Ca2Mg10Al3Ga in C2 was studied in HSE03, where its volume per atom equals 24 Å³/atom.
Within PBEsol, Ca4Ag3PdZn2 in C2 is found to have a volume per atom of 22 Å³/atom.
SnC5Si2 in I-4 was studied in r²SCAN, where its volume per atom equals 10 Å³/atom.
Within r²SCAN, Ba4SiGe7 in R3 is found to have a volume per atom of 28 Å³/atom.
Within MACE-MPA-0 (machine-learned potential), BaSrGa4Te8 in C222 is found to have a volume per atom of 36 Å³/atom.
Within HSE06, V4Ni2Pd in Cmmm is found to have a volume per atom of 13 Å³/atom.
K4AsP3H4 in P1 was studied in PBEsol, where its volume per atom equals 25 Å³/atom.
Within r2SCAN+rVV10, Cs2Cu2Cd2Se3S in Cm is found to have a volume per atom of 28 Å³/atom.
Within PET-OMAD-S (machine-learned potential), Al5As2Sb3 in R3m is found to have a volume per atom of 27 Å³/atom.
YRu2Ge2 in I4/mmm was studied in PET-OMat-S (machine-learned potential), where its volume per atom equals 18 Å³/atom. When it is measured, the volume is 17.56 Å³/atom (diffraction).
Within r2SCAN+SOC, Ba2Ag2Cu2SeS3 in Cm is found to have a volume per atom of 23 Å³/atom.
HfZr2AlN in Cmcm was studied in r2SCAN+D3(BJ)-ATM, where its volume per atom equals 17 Å³/atom.